First-principles data

When MgCd4Zn3O8 (space group Pm) (under uniaxial strain of -2.4% in the [001] direction) is calculated with DFT-r2SCAN, the cell parameter a is 8.214 Å, the length of lattice vector b is 3.424 Å, the c-axis lattice parameter is 7.946 Å, the mass density is 5.952 g/cm³, the avg. NN distance rNN is 2.023 Å and the shortest Zn–neighbor distance in the first coordination shell is 1.957 Å.

We ran DFT (LDA) on Ta2O5 (space group Pbam) (+2.4% biaxial strain in the (010) plane) and found that its cell parameter a is 5.774 Å, its length of lattice vector b is 11.72 Å, its c-axis lattice parameter is 3.618 Å, its mass density is 5.992 g/cm³, its avg. NN distance rNN is 1.858 Å and its shortest Ta–neighbor distance in the first coordination shell is 1.814 Å. As measured, unstrained Ta2O5 (α, orthorhombic (low)) has a density of 8.3 g/cm³.

When RuMo3Si8 (space group Cmmm) (under uniaxial strain of +1% in the [010] direction) is calculated with DFT-PBEsol, the cell parameter a is 6.822 Å, the length of lattice vector b is 14.96 Å, the c-axis lattice parameter is 3.526 Å, the mass density is 5.664 g/cm³, the avg. NN distance rNN is 2.480 Å and the shortest Si–neighbor distance in the first coordination shell is 2.448 Å.

When InAl3P2As2 (space group R3m) (at 1 GPa) is calculated with DFT-PBEsol, the cell parameter a is 3.998 Å, the c-axis lattice parameter is 78.27 Å, the mass density is 3.748 g/cm³, the avg. NN distance rNN is 2.406 Å, the shortest In–neighbor distance in the first coordination shell is 2.490 Å and the d_max from In to its first coordination shell is 2.613 Å.

We ran DFT-PBEsol on In2PAs (space group P3m1) (ordered, space group P3m1, 25% unlike pairs) and found that its cell parameter a is 4.222 Å, its c-axis lattice parameter is 13.87 Å, its mass density is 5.204 g/cm³ and its avg. NN distance rNN is 2.577 Å.

We ran DFT-PBE on TaNbN2 (space group C2) ((010) plane strained biaxially by -1%) and found that its cell parameter a is 10.67 Å, its length of lattice vector b is 5.274 Å, its c-axis lattice parameter is 5.778 Å, its mass density is 11.00 g/cm³, its avg. NN distance rNN is 2.084 Å and its shortest Ta–neighbor distance in the first coordination shell is 2.040 Å.

When CeO (space group Fm-3m) is calculated with DFT-PBEsol, the cell parameter a is 4.914 Å, the mass density is 8.740 g/cm³ and the avg. NN distance rNN is 2.457 Å. Measurements on it find a = 5.089 Å (rock salt, phase prepared at high pressure) and a density of 7.9 g/cm³.

When InGa4AlN6 (space group P3m1) is calculated with DFT-PBE, the cell parameter a is 3.257 Å, the c-axis lattice parameter is 16.00 Å, the mass density is 5.700 g/cm³ and the avg. NN distance rNN is 1.965 Å.

When Si2N2O (space group Cmc21) (+0.5% uniaxial strain along [001]) is calculated with DFT-PBE, the cell parameter a is 8.959 Å, the length of lattice vector b is 5.545 Å, the c-axis lattice parameter is 4.920 Å, the mass density is 2.722 g/cm³, the avg. NN distance rNN is 1.678 Å and the shortest O–neighbor distance in the first coordination shell is 1.639 Å. As measured, Si2N2O (Cmc21) has a = 8.872, b = 5.492, c = 4.849 Å (diffraction, on the paper's own axes). As measured, unstrained Si2N2O (sinoite, Cmc21) has a density of 2.84 g/cm³ (calculated density).

When TaNbS2Te2 (space group P-6m2) (-1.5% biaxial strain in the (0001) plane) is calculated with PBE+D3(BJ), the cell parameter a is 3.393 Å, the c-axis lattice parameter is 12.43 Å, the mass density is 7.945 g/cm³, the avg. NN distance rNN is 2.625 Å, the shortest Te–neighbor distance in the first coordination shell is 2.768 Å and the d_max from Te to its first coordination shell is 2.768 Å.

We ran DFT-PBEsol on γ-Nb4N3 ((001) plane strained biaxially by +1%) and found that its cell parameter a is 4.396 Å, its c-axis lattice parameter is 8.533 Å, its mass density is 8.332 g/cm³, its avg. NN distance rNN is 2.144 Å, its shortest Nb–neighbor distance in the first coordination shell is 2.133 Å and its d_max from Nb to its first coordination shell is 2.198 Å. As measured, unstrained Nb4N3 (tetragonal ordered, I4/mmm) has a = 4.382, c = 8.632 Å. As measured, unstrained NbN0.75 (alloy, γ, I4/mmm) has a density of 8.32 g/cm³ (pycnometric).

We ran DFT-PBE on AgAl5S8 (space group F-43m) (under an applied pressure of 3 GPa) and found that its cell parameter a is 10.08 Å, its mass density is 3.241 g/cm³, its avg. NN distance rNN is 2.340 Å, its shortest Al–neighbor distance in the first coordination shell is 2.329 Å, its d_max from Al to its first coordination shell is 2.507 Å and its (V − V0)/V0 is -3.282 %. Experiment gives Ag0.5Al2.5S4 (alloy, spinel, Fd-3m) at ambient pressure a density of 3.26 g/cm³ (X-ray density).

When Ti2Nb3VN6 (space group P3m1) is calculated with DFT-PBEsol, the cell parameter a is 3.005 Å, the c-axis lattice parameter is 14.98 Å, the mass density is 7.221 g/cm³, the avg. NN distance rNN is 2.122 Å, the shortest V–neighbor distance in the first coordination shell is 2.072 Å and the d_max from V to its first coordination shell is 2.082 Å.

When hcp Rh (space group P63/mmc) (under uniaxial strain of -0.5% in the [0001] direction) is calculated with DFT-PBE, the cell parameter a is 2.729 Å, the c-axis lattice parameter is 4.363 Å, the mass density is 12.15 g/cm³, the avg. NN distance rNN is 2.691 Å, the shortest Rh–neighbor distance in the first coordination shell is 2.691 Å and the d_max from Rh to its first coordination shell is 2.729 Å. Experiment gives unstrained Rh (Fm-3m) a density of 12.41 g/cm³ (wrought metal).

When Ti2MoN3 (space group P-3m1) is calculated with DFT-PBEsol, the cell parameter a is 2.958 Å, the c-axis lattice parameter is 7.500 Å, the mass density is 6.830 g/cm³ and the avg. NN distance rNN is 2.104 Å.

When GaBN2 (space group R3m) is calculated with DFT-r2SCAN, the cell parameter a is 2.894 Å, the c-axis lattice parameter is 14.30 Å, the mass density is 5.215 g/cm³, the avg. NN distance rNN is 1.651 Å, the shortest B–neighbor distance in the first coordination shell is 1.495 Å and the d_max from B to its first coordination shell is 1.495 Å.

We ran DFT-PBEsol on Sn2GeSi5 (space group Pmm2) and found that its cell parameter a is 4.037 Å, its length of lattice vector b is 8.123 Å, its c-axis lattice parameter is 5.751 Å, its mass density is 3.966 g/cm³ and its avg. NN distance rNN is 2.425 Å.

When HfZr3O8 (space group I-42m) (under uniaxial strain of +1% in the [110] direction) is calculated with DFT-PBEsol, the cell parameter a is 5.071 Å, the c-axis lattice parameter is 10.32 Å, the mass density is 7.260 g/cm³, the avg. NN distance rNN is 2.068 Å, the shortest Zr–neighbor distance in the first coordination shell is 2.069 Å and the d_max from Zr to its first coordination shell is 2.090 Å.

When FePtNi6 (space group P4/mmm) is calculated with DFT-PBE, the cell parameter a is 3.608 Å, the c-axis lattice parameter is 7.170 Å, the mass density is 10.73 g/cm³, the avg. NN distance rNN is 2.505 Å, the shortest Fe–neighbor distance in the first coordination shell is 2.489 Å and the d_max from Fe to its first coordination shell is 2.552 Å.

We ran DFT-PBEsol on In2AlNSb2 (space group I-4m2) ((001) plane strained biaxially by -1%) and found that its cell parameter a is 4.081 Å, its c-axis lattice parameter is 18.26 Å, its mass density is 5.617 g/cm³, its avg. NN distance rNN is 2.443 Å, its shortest Al–neighbor distance in the first coordination shell is 2.613 Å and its d_max from Al to its first coordination shell is 2.613 Å.

When AgCuMn2As2 (space group P-4m2) is calculated with DFT-PBEsol, the cell parameter a is 3.653 Å, the c-axis lattice parameter is 6.693 Å, the mass density is 8.016 g/cm³ and the avg. NN distance rNN is 2.480 Å.

We ran DFT (LDA) on Y2InN3 (space group P-3m1) and found that its cell parameter a is 3.380 Å, its c-axis lattice parameter is 16.28 Å, its mass density is 6.901 g/cm³, its avg. NN distance rNN is 2.371 Å, its shortest Y–neighbor distance in the first coordination shell is 2.357 Å and its d_max from Y to its first coordination shell is 2.405 Å.

When Ni3Ag3Sn2 (space group Pm) is calculated with DFT-PBEsol, the cell parameter a is 5.380 Å, the length of lattice vector b is 4.254 Å, the c-axis lattice parameter is 5.431 Å, the mass density is 10.01 g/cm³, the avg. NN distance rNN is 2.597 Å and the interaxial angle β in the conventional cell is 100.4 deg.

We ran DFT-PBEsol on La2YScO6 (space group P3m1) and found that its cell parameter a is 3.736 Å, its c-axis lattice parameter is 11.65 Å, its mass density is 5.988 g/cm³ and its avg. NN distance rNN is 2.243 Å.